First-principles data

1. Ga2Al2N2AsP (#3), biaxially strained by +0.5% in the (001) plane: DFT (PBE) (remark: doubtful) density of states within about 0.2 eV of the Fermi level 0.102 states/eV per atom
2. ordered HfGe0.5Si0.5Te (#115), (001)-plane biaxial strain: +3%, cell clamped out of plane: optB88-vdW (remark: doubtful) density of states within about 0.2 eV of the Fermi level 0.103 states/eV per atom
3. copper oxide CuO (#131), uniaxial strain ε = +2.4% along [001]: DFT-LDA density of states within about 0.2 eV of the Fermi level 0.544 states/eV per atom, mean Fermi velocity 3.081 10⁵ m/s, energy relative to the unstrained cell 4.588 meV/atom, uniaxial stress, positive in tension 5.891 GPa
4. calcium titanium vanadium oxide Ca2TiVO6 (#123): SCAN density of states within about 0.2 eV of the Fermi level 0.178 states/eV per atom, spin polarisation near the Fermi level 98.59 %, largest spin moment on one atom 0.952 μB
5. lanthanum boride LaB6 (#221), applied [110]–[001] shear of +1.5%: rev-vdW-DF2 density of states within about 0.2 eV of the Fermi level 0.136 states/eV per atom, energy relative to the unstrained cell 0.707 meV/atom, shear stress 1.435 GPa
6. L10 FePd (#123): DFT (PBEsol) density of states within about 0.2 eV of the Fermi level 0.638 states/eV per atom, mean Fermi velocity 4.814 10⁵ m/s, spin polarisation near the Fermi level -56.49 %, largest spin moment on one atom 2.886 μB [experiment: ordered moment 3.01 μB (for Fe, extrapolated from room temperature to 0 K, by neutron diffraction)]
7. WGeTi (#12): r2SCAN meta-GGA density of states within about 0.2 eV of the Fermi level 0.357 states/eV per atom
8. zirconium nitride ZrN (#194), (11-20)-plane biaxial strain: -1.5%, cell clamped out of plane: r2SCAN meta-GGA density of states within about 0.2 eV of the Fermi level 0.248 states/eV per atom, energy relative to the unstrained cell 11.67 meV/atom, mean in-plane stress, positive in tension -10.39 GPa
9. SiGe2C (P-4m2), +1.5% uniaxial strain along [100]: SCAN density of states within about 0.2 eV of the Fermi level 0.055 states/eV per atom
10. thallium chromium manganese chloride Tl2CrMnCl6 (#123): SCAN density of states within about 0.2 eV of the Fermi level 0.088 states/eV per atom, spin polarisation near the Fermi level 100 %, largest spin moment on one atom 4.538 μB
11. CaTi2S4 (P2/m): GFN1-xTB (tight binding) (remark: doubtful: it relaxed to a cell whose proportions differ from the given one's by over 8%) density of states within about 0.2 eV of the Fermi level 2.155 states/eV per atom
12. Ta (#229), biaxially strained by +0.5% in the (001) plane: DFT (PBEsol) density of states within about 0.2 eV of the Fermi level 1.312 states/eV per atom, mean Fermi velocity 6.092 10⁵ m/s, energy relative to the unstrained cell 0.514 meV/atom, mean in-plane stress, positive in tension 1.071 GPa
13. AgIn (P-6m2), -2% biaxial strain in the (11-20) plane: DFT (PBE) density of states within about 0.2 eV of the Fermi level 0.314 states/eV per atom, mean Fermi velocity 11.18 10⁵ m/s, mean in-plane stress, positive in tension -1.247 GPa
14. hafnium niobium telluride HfNbTe4, 2D sheet: WC density of states within about 0.2 eV of the Fermi level 0.530 states/eV per atom
15. intermetallic ScTi6W (#187): DFT (PBE) density of states within about 0.2 eV of the Fermi level 1.329 states/eV per atom
16. MnP-type NiSi, uniaxial strain ε = +2.4% along [001]: DFT (PBEsol) density of states within about 0.2 eV of the Fermi level 0.310 states/eV per atom
17. zirconium boride ZrB2 (#191), lattice fixed to that of TaB2: PW91 density of states within about 0.2 eV of the Fermi level 0.100 states/eV per atom
18. B2 CoAl (Pm-3m), +0.75% uniaxial strain along [001]: r2SCAN meta-GGA density of states within about 0.2 eV of the Fermi level 0.353 states/eV per atom
19. ordered Hf0.25Ti0.75Si (#6): DFT-LDA density of states within about 0.2 eV of the Fermi level 0.304 states/eV per atom
20. intermetallic NaZn2 (#191), under an applied pressure of 4 GPa: PW91 density of states within about 0.2 eV of the Fermi level 0.292 states/eV per atom
21. bcc Mo, (001)-plane biaxial strain: +1.5%, cell clamped out of plane: DFT (PBE) density of states within about 0.2 eV of the Fermi level 0.637 states/eV per atom, mean Fermi velocity 7.613 10⁵ m/s, mean in-plane stress, positive in tension 8.722 GPa
22. HgSbS2 (P3m1): DFT (PBE) (remark: doubtful) density of states within about 0.2 eV of the Fermi level 0.733 states/eV per atom, mean Fermi velocity 2.502 10⁵ m/s
23. costibite CoSbS, under an applied pressure of 5 GPa: DFT-LDA (remark: doubtful) density of states within about 0.2 eV of the Fermi level 0.169 states/eV per atom
24. HfZrCN (#160): DFT (PBEsol) density of states within about 0.2 eV of the Fermi level 0.241 states/eV per atom, mean Fermi velocity 8.550 10⁵ m/s, Drude plasma energy (mean over directions) 6.613 eV, Drude plasma energy (in the basal plane) 6.645 eV, Drude plasma energy (along c) 6.549 eV, resistivity times mean free path, ρλ (mean over directions) 10.43 10⁻¹⁶ Ω m²
25. Se (Pmma): DFT (PBEsol) density of states within about 0.2 eV of the Fermi level 0.496 states/eV per atom
26. AlVAs2Br2 (#119), biaxially strained by +2% in the (001) plane: DFT (PBEsol) (remark: doubtful) density of states within about 0.2 eV of the Fermi level 1.036 states/eV per atom, energy relative to the unstrained cell 8.313 meV/atom, mean in-plane stress, positive in tension 2.730 GPa
27. W4FeNiB4 (C2/m), -3% biaxial strain in the (100) plane: DFT (PBEsol) density of states within about 0.2 eV of the Fermi level 0.375 states/eV per atom, energy relative to the unstrained cell 42.05 meV/atom, mean in-plane stress, positive in tension -22.75 GPa
28. hafnium vanadium oxide HfV2O6 (#21): DFT (PBE) density of states within about 0.2 eV of the Fermi level 0.243 states/eV per atom, spin polarisation near the Fermi level 96.41 %
29. intermetallic RhCo4 (#166): DFT (PBEsol) density of states within about 0.2 eV of the Fermi level 1.277 states/eV per atom, spin polarisation near the Fermi level -40.50 %, largest spin moment on one atom 1.714 μB
30. ordered W0.5Mo0.5N (#25): r2SCAN meta-GGA density of states within about 0.2 eV of the Fermi level 0.509 states/eV per atom, mean Fermi velocity 5.571 10⁵ m/s
31. samarium oxide SmO (#216), under an applied pressure of 12 GPa: PW91 density of states within about 0.2 eV of the Fermi level 3.448 states/eV per atom, mean Fermi velocity 0.307 10⁵ m/s, spin polarisation near the Fermi level 99.22 %, largest spin moment on one atom 5.507 μB
32. tetragonal CrB (I41/amd), +6.75% shear strain between [110] and [001]: SCAN density of states within about 0.2 eV of the Fermi level 0.513 states/eV per atom